{"compound": "AlCuPdIr", "space_group": "No. 216", "method": "PBEsol+DMFT", "largest lasting moment of a d shell in the paramagnet [μB]": 0.000, "largest instantaneous moment of a d shell [μB]": 0.702, "mass enhancement of the quasiparticles": 1.007}
{"compound": "Zn3CdMg2Te6", "space_group": "No. 156", "system": "under biaxial strain of +2.4% in the (0001) plane, other dimensions fixed", "method": "r²SCAN", "energy relative to the unstrained cell [meV/atom]": 10.69, "mean in-plane stress, positive in tension [GPa]": 2.157}
{"compound": "Zn2Co3Hf", "space_group": "No. 123", "method": "HSEsol", "remark": "doubtful: the cell isn't fully relaxed", "volume [Å³ per atom]": 14.1}
{"compound": "InSbTe3", "space_group": "R3m", "system": "+3% shear strain between [1-100] and [0001]", "method": "r2SCAN+D3(BJ)", "lowest optical phonon at the zone centre (negative if imaginary) [cm⁻¹]": 31.48}
{"compound": "Al5NbTi2", "space_group": "No. 25", "method": "MACE-MPA-0 (machine-learned potential)", "bulk modulus [GPa]": 136}
{"compound": "LuGaO3", "space_group": "R32", "method": "PET-MAD-S 1.6 (machine-learned potential)", "bulk modulus [GPa]": 185}
{"compound": "HfNbNiSi3", "space_group": "Amm2", "method": "GGA-PBEsol", "bulk modulus [GPa]": 155}
{"compound": "ZnMg2S3", "space_group": "No. 164", "method": "DFT-LDA", "remark": "doubtful: it includes the strain energy of another functional's geometry", "formation energy [eV per atom]": -1.26}
{"compound": "AlCdPt2", "space_group": "No. 123", "system": "with the lattice vectors of Pt2CdZn", "method": "HSE", "density of states within about 0.2 eV of the Fermi level [states/eV per atom]": 0.242, "mean Fermi velocity [10⁵ m/s]": 9.099}
{"compound": "Zr2YMgC", "space_group": "No. 123", "method": "r²SCAN", "resistivity at 300 K [μΩ cm]": 46.0}
{"compound": "SrCaSb", "space_group": "I4/mmm", "method": "r²SCAN", "formation energy [eV per atom]": -1.12}
{"compound": "Cu3AsSe4", "space_group": "P-43m", "expt.": "Cu3AsSe4 (I-42m): formation enthalpy = -146.3 kJ/mol (powder, 298 K, EMF)", "method": "DFT-LDA", "formation energy [eV per atom]": -0.12}